| Formula | Space group | System | Theory | Calculated band gap Eg [eV] | experiment |
|---|---|---|---|---|---|
| intermetallic Sr₂Al₃Sn | R-3m, no. 166 | - | OFR2 | 0.00 | - |
| 2H-CuYO₂ | - | at 2.5 GPa | SCAN+rVV10 | 2.98 | CuYO2 (phase not stated) at ambient pressure: optical gap = 3.5 eV |
| Nb₂Ta₄C₅N | Cm, no. 8 | - | HISS | 0.00 | - |
| intermetallic TaNi₂ | P6/mmm, no. 191 | using the MoNi₂ cell parameters | HISS | 0.00 | - |
| intermetallic AgNi₄Zn₅ | P4/mmm, no. 123 | - | HISS | 0.00 | - |
| MgCdSe₂ (magnesium cadmium selenide) | P-4m2, no. 115 | using the MgCdS₂ cell parameters | r²SCANh | 3.07 | - |
| luzonite-type Ga₃InN₄ | - | under uniaxial strain of +2% in the [110] direction | DFT-PBEsol | 0.87 | In0.25Ga0.75N (alloy, wurtzite, P63mc): band gap = 2.71 eV (film, spectroscopic ellipsometry) |
| PtLaSbO₆ | P312, no. 149 | - | GW (G0W0@HSE06) | 5.00 | - |